DFT (r2SCAN) run on SrGe2O5 (Pbam) finished: calculated density = 5.60 g/cm^3, energy relative to competing phases = 42 meV/atom, atomisation energy per atom = 5.19 eV atom⁻¹
DFT (r2SCAN) run on LiCo₃Ga₄ (Pmmm) finished: bulk modulus = 127 GPa
GW (G0W0 from r²SCAN) run on MgCdO₂ (R-3m), start: r²SCAN finished: calculated band gap = 3.41 eV
r²SCAN+rVV10 run on TaBSe (P-3m1) finished: calculated density = 9.88 g/cm^3, energy relative to competing phases = -33 meV/atom, atomisation energy per atom = 6.66 eV atom⁻¹, total DOS at the Fermi energy = 0.16 per eV per atom
DFT (r2SCAN) run on ZrTaC₂ (R-3m) finished: formation energy per atom = -0.90 eV atom⁻¹
hybrid DFT (HSE06) run on zinc-blende ZnS (F-43m), wavelength: 193 finished: refractive index n at 193 nm from the HSE06 band structure = 2.95, birefringence at 193 nm from the HSE06 band structure = 0.000
r²SCAN+rVV10 run on wurtzite-stannite Cu₂CdSiS₄ finished: maximum M_2 (longitudinal acoustic mode) = 5.18 10⁻¹⁵ s³/kg, largest Brillouin scattering figure of merit n⁷p²/ρv = 356 10⁻⁹ m² s/kg, pressure derivative of the average refractive index (dn/dP) = 2.47 10⁻³ per GPa, stress-optical constant C_max = 28.18 per TPa
hybrid DFT (HSE06) run on CaBi₄S₇ (Cm) finished: calculated band gap = 1.71 eV
r²SCAN+rVV10 run on Zn₅SeS₄ (I-4) finished: calculated density = 4.45 g/cm^3, energy relative to competing phases = 4 meV/atom, atomisation energy per atom = 3.28 eV atom⁻¹
r²SCAN+rVV10 run on YSb₃S₆(10-1) surface (P2₁/m) finished: E_surf = 0.28 J m-2
G0W0 with spin-orbit coupling run on Ba₄Hf₃TiO₁₂ (P4/mmm) finished: calculated band gap = 3.60 eV
DFT (r2SCAN) run on Li₂CdO₂ (P-3m1) finished: formation energy per atom = -1.69 eV atom⁻¹
DFT (r2SCAN) run on Fe₂Sc₂Te₅(010) surface (Cmc2₁) finished: electron work function = 5.03 eV
r²SCAN, Reuss's bound at 300 K run on Ag₃ZnF₆ (P2₁/c) finished: Reuss bulk modulus K_R at 300 K (r2SCAN) = 66.2 GPa
hybrid DFT (HSE06) run on Tl₃PrS₃ (R-3) (remark: 4f moments left out) finished: net magnetization = 0.00 Bohr magnetons per atom
DFT (r2SCAN) run on MgAuZn (Pnma) finished: v_F (rms) = 10.34 10⁵ m/s, ω_p,a = 6.60 eV, b-axis plasma energy ħω_p = 7.29 eV, unscreened plasma frequency along c = 7.27 eV
DFT (r2SCAN) run on A15 Mo₃Ga finished: current spin polarization P (majority minus minority) = 0.00 %, smallest principal value of the plasma frequency tensor = 4.33 eV, maximum plasma frequency over all directions = 4.33 eV, ρ × λ = 13.3 10⁻¹⁶ Ω m², ρ_0λ along the optimal transport axis = 13.3 10⁻¹⁶ Ω m², (ρλ)_max (worst axis) = 13.3 10⁻¹⁶ Ω m²
r²SCAN+U run on alpha-MnMoO4-type CrVO4 (C2/m) finished: formation energy per atom = -2.35 eV atom⁻¹
r²SCAN+rVV10 run on rock-salt magnesium sulphide (Fm-3m) finished: net magnetization = 0.00 Bohr magnetons per atom
DFT (r2SCAN) run on quadruple perovskite TmCu₃Fe₄O₁₂ finished: formation energy per atom = -1.59 eV atom⁻¹
AMSET without the carriers' screening of phonons (r²SCAN's bands fitted to HSE06's, with spin-orbit coupling) run on antimony(III) selenide (Pnma) finished: AMSET-calculated hole mobility μ_h at 900 K = 3 cm² V⁻¹ s⁻¹, maximum p-type power factor at 900 K from AMSET = 7.5 μW/(cm K²), AMSET-predicted Seebeck coefficient α at n_h = 10¹⁹ cm⁻³ and T = 900 K = 491 uV/K, peak p-type ZT at 900 K with an assumed lattice thermal conductivity = 0.46, second-best-axis μ_p at 900 K computed with AMSET = 5 cm² V⁻¹ s⁻¹, inverse hole lifetime due to polar phonons in the impurity-free crystal at 900 K = 405.3 per ps
DFT (r2SCAN) run on RbCa2Nb3O10 (P4/mmm) finished: V/N = 14.4 Å^3/atom [observed: volume = 13.88 Å³/atom (298 K, diffraction)]
r²SCANh, of the electrons alone, at long wavelengths run on TiGe2O6 (C2/c) finished: birefringence = 0.089, optical index n = 1.880
DFT (r2SCAN) run on LuCuAsO(102) surface (P4/nmm) finished: electron work function = 4.46 eV
Boltzmann equation in PET-OMat, on a structure that the potential relaxed and DFT didn't run on Gd₆NiTe₂ (P-62m), temperature: 300 finished: avg. phonon linewidth/frequency (300 K, BTE, ML potential) = 1.64 %, relative weight of the Wigner coherence term in κ_lat at 300 K (BTE with an ML interatomic potential) = 6.75 %, 4ph share of the total scattering rate of heat-carrying phonons at 300 K (phonon BTE with an ML potential) = 6.9 %, phonon MFP at 50% of cumulative κ_L at 300 K from the Boltzmann transport equation with an MLIP = 13.8 nm
DFT (r2SCAN) run on niobium germanium carbide MAX phase finished: formation energy per atom = -0.60 eV atom⁻¹
hybrid DFT (HSE06) run on YNbO₂(SeO₃)₂ (P2₁/c) finished: calculated minimum direct band gap = 5.20 eV, calculated density = 3.72 g/cm^3, energy relative to competing phases = 54 meV/atom
r²SCAN+rVV10 run on CaPdIn4 (Cmcm) finished: V/N = 23.2 Å^3/atom
DFT (r2SCAN) run on Ac₄N₃(01-15) surface (R-3m) finished: E_surf = 0.69 J m-2
Meep, on PBEsol run on Ca₃Au₂Bi₂ (Cmmm), gap: HSE06, wavelength: 248, period: 100, width: 30, height: 150 finished: wire-grid polarisation extinction ratio for 248 nm light = 18.8 dB, WGP transmittance at 248 nm = 43 %
first-order quasi-harmonic phonons in HSE06 (with r²SCAN's k-mesh correction) run on Zn₃Al₂Te₆ (R3) finished: proportion of the positive thermal expansion contribution cancelled by negative-Grüneisen phonons at 300 K in HSE06 = 1 %
r²SCAN+rVV10 run on Cu₂HgSnTe₃Se (Cm) finished: bulk modulus = 54 GPa